First-principles data

With AM05, we obtain for LuInOSe2 [P4/nmm] a calculated min. direct gap of 0.552 eV.
Calculations on SiO2 [#61] with HSE12 yield a calculated min. direct gap of 8.625 eV. In the lab, SiO2 (P42/mnm) shows an optical gap of 8.75 eV (single crystal, 290 K, optical absorption threshold).
With BLYP, we obtain for the sodium cadmium telluride Na2CdTe2 [#156] a calculated min. direct gap of 0.630 eV.
With PBE0, we obtain for rutile GeO2 (under biaxial strain of +2% in the (110) plane, other dimensions fixed) a calculated min. direct gap of 3.785 eV. When unstrained GeO2 (rutile, P42/mnm) is measured, the band gap is 4.6 eV.
Calculations on Ga2AlP2Sb [#156] (at 6 GPa) with HSEsol yield a calculated min. direct gap of 0.677 eV.
With HISS, we obtain for ordered PbHf0.5Zr0.5O3 [#1] (at 6 GPa) a calculated min. direct gap of 4.329 eV.
Calculations on the magnesium silicide Mg2Si [#225] with HSE06 hybrid DFT yield a calculated min. direct gap of 2.558 eV. Experiment gives Mg2Si (Fm-3m) a smallest direct gap of 2.1 eV (fluorite, Γ15 to Γ1 transition, from optical spectra).
Calculations on the cesium silver bismuth bromide Cs2AgBiBr6 [#225] (at 2 GPa) with HSE03 yield a calculated min. direct gap of 3.051 eV. In experiments on Cs2AgBiBr6 (Fm-3m), the smallest direct gap is 2.5 eV (film, optical absorption).